We ran B3LYP on a Si_{Ge}⁰ center (site 2 of 2) in Ge₂SiN₄ (Cc) (supercell size: 28 atoms) and found that its calculated largest gap near E_F is 4.592 eV and its calculated electronic gap between occupied and empty levels is 4.592 eV.
When a sheet of BiSbSe3 (under +1.5% of biaxial strain in its plane) is calculated with RPBE, the calculated largest gap near E_F is 0.625 eV and the calculated electronic gap between occupied and empty levels is 0.625 eV.
When Mg2Zn4S3Te3 (P3m1) is calculated with PBE, the calculated largest gap near E_F is 0.712 eV and the calculated electronic gap between occupied and empty levels is 0.712 eV.
We ran PBEsol on LiSrTiH₆ (F4̄3m) and found that its calculated largest gap near E_F is 1.403 eV and its calculated electronic gap between occupied and empty levels is 0.000 eV.
We ran HSE06@PBE on ZrSi₃O₈ (P3) and found that its calculated largest gap near E_F is 6.823 eV and its calculated electronic gap between occupied and empty levels is 6.823 eV.
We ran PBE0 on a Ge_{Sb} center in rhombohedral SbI₃ (biaxial ε_∥ = -0.5% on (0001), doping level 1/8) and found that its calculated largest gap near E_F is 2.120 eV, its calculated electronic gap between occupied and empty levels is 1.304 eV, its total magnetization of the cell is 1 μ_B and its largest local spin magnetic moment μ_spin is 0.165 μ_B. When undoped SbI3 (R-3) is measured, the band gap is 2.1 eV (single crystal, 295 K, optical absorption).
We ran LDA on Nb substituting for Mo in WMoS4 (P-6m2) (under +3% of biaxial strain in the (0001) plane, 1 in 4) (remark: doubtful) and found that its calculated largest gap near E_F is 0.332 eV. As measured, undoped WMoS4 (alloy, P63/mmc) has a band gap of 1.4 eV (photoluminescence at ambient conditions).
We ran HSE06 on a neutral Hf vacancy (site 2 of 2) in Hf2N2ClBr (R3m) (24-atom cell) and found that its calculated largest gap near E_F is 1.094 eV, its calculated electronic gap between occupied and empty levels is 1.015 eV, its total magnetization of the cell is 4 μ_B and its largest local spin magnetic moment μ_spin is 0.545 μ_B.
We ran r2SCAN on a Br_{S} center in Mg₃SSeTe (Imm2) (site fraction 1/5) and found that its calculated largest gap near E_F is 2.410 eV and its calculated electronic gap between occupied and empty levels is 0.000 eV.
When ordered PbS₀.₈Te₀.₂ (I4/m) is calculated with HSE06@PBE, the calculated largest gap near E_F is 0.579 eV and the calculated electronic gap between occupied and empty levels is 0.579 eV.
When ordered Sc₀.₇₅Al₀.₂₅N (Pmmm) (+0.75% biaxial epitaxial strain on (100), i.e. {110} referred to the cubic parent cell) is calculated with PBEsol, the calculated largest gap near E_F is 0.242 eV and the calculated electronic gap between occupied and empty levels is 0.242 eV.
When Hg substituting for In in a sheet of InGaSe2 (1 in 8) is calculated with r2SCAN+rVV10, the calculated largest gap near E_F is 1.843 eV and the calculated electronic gap between occupied and empty levels is 0.000 eV.
We ran PBE0@PBE on Zn₂GeSiN₄ (Pc) and found that its calculated largest gap near E_F is 4.629 eV and its calculated electronic gap between occupied and empty levels is 4.629 eV.
When 2H-MoS2 (P63/mmc) (under +0.75% of biaxial strain in the (0001) plane) is calculated with r2SCAN+D3(BJ)-ATM+SOC, the calculated largest gap near E_F is 1.050 eV and the calculated electronic gap between occupied and empty levels is 1.050 eV.
When InGa₂N₃ (P3m1) is calculated with HSE06, the calculated largest gap near E_F is 1.405 eV and the calculated electronic gap between occupied and empty levels is 1.405 eV.
When Mg substituting for Sb in Sb2Te3 (R-3m) (1 in 14) is calculated with revPBE+D3(BJ), the calculated largest gap near E_F is 0.254 eV and the calculated electronic gap between occupied and empty levels is 0.000 eV. Experiment gives undoped Sb2Te3 (rhombohedral, R-3m) a band gap of 0.3 eV.
We ran revTPSS on a Br_{S} center (site 1 of 2) in Mg₄S₂SeTe (Imma) (site fraction 1/8) and found that its calculated largest gap near E_F is 1.014 eV and its calculated electronic gap between occupied and empty levels is 0.000 eV.
We ran HSE06 on a C_{S} center in ordered PbTe₀.₅S₀.₅ (R3̄m) (-1.5% (0001) biaxial strain ({111} of the parent cubic lattice), 1 out of 7 replaced) and found that its calculated largest gap near E_F is 0.661 eV, its calculated electronic gap between occupied and empty levels is 0.205 eV, its total magnetization of the cell is 0.000 μ_B and its largest local spin magnetic moment μ_spin is 0.000 μ_B.
When an In_{Ge} center in ordered Ge₁.₅Si₁.₅N₄ (P6̄) (site fraction 1/6) is calculated with LDA (remark: doubtful: the moment doesn't fit the electron count, so bands are partly filled on this k-mesh), the calculated largest gap near E_F is 2.671 eV and the calculated electronic gap between occupied and empty levels is 0.000 eV.
We ran PBE0 on 2H-CuGaO2 (P63/mmc) and found that its calculated largest gap near E_F is 3.163 eV and its calculated electronic gap between occupied and empty levels is 3.163 eV. As measured, CuGaO2 (phase not stated) has an optical gap of 3.6 eV (direct absorption edge, at F and L points).
When ordered Mg₀.₂₅Zn₀.₇₅O (P3m1) is calculated with PBE+D4, the calculated largest gap near E_F is 1.151 eV and the calculated electronic gap between occupied and empty levels is 1.151 eV. In the lab, Mg0.25Zn0.75O (alloy, wurtzite, P63mc) shows a band gap of 3.8 eV (film, 300 K, optical absorption).
We ran HSE06@PBE on Mg₂GeO₄ (P3̄m1) and found that its calculated largest gap near E_F is 5.140 eV and its calculated electronic gap between occupied and empty levels is 5.140 eV. As measured, Mg2GeO4 (spinel, Fd-3m) has an optical gap of 5.1 eV (film, spectroscopic ellipsometry).
We ran PBEsol+D3(BJ) on ordered AlP₀.₂₅As₀.₇₅ (Amm2) and found that its calculated largest gap near E_F is 1.225 eV and its calculated electronic gap between occupied and empty levels is 1.225 eV.
When a V_{O}⁰ center in rutile HfO₂ (P4₂/mnm) (supercell size: 24 atoms) is calculated with HSE06@PBE, the calculated largest gap near E_F is 3.319 eV and the calculated electronic gap between occupied and empty levels is 2.034 eV. Experiment gives undoped HfO2 (phase not stated) a band gap of 5.8 eV.
We ran PBE on Br substituting for Te in a sheet of Sb2Se2Te (under +1.5% of biaxial strain in its plane, 1 in 7) and found that its calculated largest gap near E_F is 0.572 eV and its calculated electronic gap between occupied and empty levels is 0.000 eV.
We ran r2SCAN on Na₂LiRh₃O₆ (C2/m) and found that its calculated largest gap near E_F is 1.763 eV and its calculated electronic gap between occupied and empty levels is 1.763 eV.
When ordered PbS₀.₅Se₀.₅ (P4/nmm) is calculated with optB88-vdW, the calculated largest gap near E_F is 0.397 eV and the calculated electronic gap between occupied and empty levels is 0.397 eV. In experiments on PbS0.5Se0.5 (alloy, Fm-3m), the band gap is 0.33 eV (300 K).
We ran PBE0 on a neutral S vacancy (site 1 of 4) in Cd5S4Se (R3m) (30-atom cell) and found that its calculated largest gap near E_F is 2.495 eV and its calculated electronic gap between occupied and empty levels is 2.495 eV.
We ran PBE on Na4Br3Cl (Pm-3m) and found that its calculated largest gap near E_F is 4.246 eV and its calculated electronic gap between occupied and empty levels is 4.246 eV.
When a Ga_{Si} center in YScSi₂O₇ (C2) (site fraction 1/6) is calculated with PBE0, the calculated largest gap near E_F is 5.336 eV, the calculated electronic gap between occupied and empty levels is 1.675 eV, the total magnetization of the cell is 1 μ_B and the largest local spin magnetic moment μ_spin is 0.624 μ_B.
When a N_{O} center (3-fold site) in InGaAl₂O₆ (R3) (x_N = 16.7%) is calculated with HSE06@PBE (remark: doubtful), the calculated largest gap near E_F is 1.989 eV.
We ran PBEsol on V substituting for Si in Zr3SiO8 (P-43m) (1 in 4) and found that its calculated largest gap near E_F is 2.098 eV and its calculated electronic gap between occupied and empty levels is 0.000 eV.